First-principles data

[HSE06 hybrid DFT] Ba2ZrTiN4 (P4mm, no. 99), (001) biaxial strain, ε = +2.4%: theoretical energy band gap = 1.95 eV
[r2SCAN meta-GGA] Ba2NiCuAs2 (P-6m2, no. 187): theoretical energy band gap = 0.00 eV
[optB86b-vdW] lanthanum zirconium oxide (C2/m, no. 12), lattice fixed to that of Y2Zr2O7: theoretical energy band gap = 3.87 eV
[HSE06 hybrid DFT] BeCN2 (I-4m2, no. 119): theoretical energy band gap = 5.06 eV
[DFT-LDA] Mg3Mn3Se4Te2 (P3m1, no. 156), lattice fixed to that of Mg3Zn3Se4Te2 (remark: doubtful: the gap is so narrow that the bands may be crossed or inverted): theoretical energy band gap = 0.03 eV
[B3PW91] barium fluorotitanate (R-3m, no. 166), [11-20] axis strained uniaxially by +2.4%: theoretical energy band gap = 6.86 eV
[HSE06 hybrid DFT] K2HfF4Cl2 (C2/m, no. 12): theoretical energy band gap = 7.36 eV
[HSE12+SOC] Ba4SnP (P4/mmm): theoretical energy band gap = 0.00 eV
[r2SCANh] Rb2HgSe (Fm-3m, no. 225): theoretical energy band gap = 2.76 eV
[OFR2] Ba2CuZnO4 (P4/mmm, no. 123): theoretical energy band gap = 0.00 eV
[r2SCAN meta-GGA] CuGa3As2Se2 (P-4m2, no. 115), at 1.5 GPa: theoretical energy band gap = 0.41 eV
[HSE06 hybrid DFT] Ta2NbW3C3 (P3m1, no. 156): theoretical energy band gap = 0.00 eV
[OFR2] GaBrI2 (C2/m): theoretical energy band gap = 2.74 eV
[HSE06 hybrid DFT] Heusler NbRu2Al, [111] axis strained uniaxially by +1% (remark: doubtful): theoretical energy band gap = 0.25 eV
[r2SCAN+SOC] WFe2Ni (P4/mmm, no. 123): theoretical energy band gap = 0.00 eV
[HSE06 hybrid DFT] Pb3Sb2S4Te2 (R-3m, no. 166): theoretical energy band gap = 0.60 eV
[evGW@r2SCAN] AuC2N3 (Cmcm, no. 63): theoretical energy band gap = 4.69 eV
[SG4] Zr3AlC2N2 (P3m1, no. 156), lattice fixed to that of Nb3AlC2N2: theoretical energy band gap = 0.00 eV
[M08-HX] NaSnCl3 (Cmc21), on the lattice of NaSnBr3: theoretical energy band gap = 5.41 eV
[HSEsol] NbMoS3Se (P3m1, no. 156): theoretical energy band gap = 0.00 eV
[vdW-DF3-opt1] Ti3InN (Pm-3m), +2% biaxial strain in the (001) plane, other dimensions held: theoretical energy band gap = 0.00 eV
[HSE06 hybrid DFT] Hf2GaSb3 (P-4m2, no. 115), at 3 GPa: theoretical energy band gap = 0.00 eV
[vdW-DF3-opt1] SrZrO3 (R-3c): theoretical energy band gap = 3.71 eV
[HSE06 hybrid DFT] In4NPAs2 (P3m1, no. 156): theoretical energy band gap = 0.00 eV
[HSE06 hybrid DFT] In2AlAs3 (P63mc, no. 186): theoretical energy band gap = 1.01 eV
[DFT (PBEsol)] TiTaCN (P31m): theoretical energy band gap = 0.00 eV
[HSE06 hybrid DFT] chalcopyrite silver indium ditelluride: theoretical energy band gap = 0.99 eV; vs measured: band gap 0.96 eV
[DSH] Ca3Al2As4 (C2/c, no. 15), (010) biaxial strain, ε = +2.4%: theoretical energy band gap = 1.97 eV
[r2SCAN meta-GGA] ordered PtTe0.25S0.75 (Pm, no. 6): theoretical energy band gap = 0.00 eV
[HISS+SOC] ordered InP0.5Sb0.5 (C2/m, no. 12): theoretical energy band gap = 0.00 eV
[HSE06 hybrid DFT] Au (Fm-3m), +3% uniaxial strain along [001], other dimensions held: theoretical energy band gap = 0.00 eV; vs measured: unstrained Au (Fm-3m): band gap 0 eV (a metal, no gap)
[HSE06 hybrid DFT] Sr6Sb2AsBr3 (C2/m): theoretical energy band gap = 1.75 eV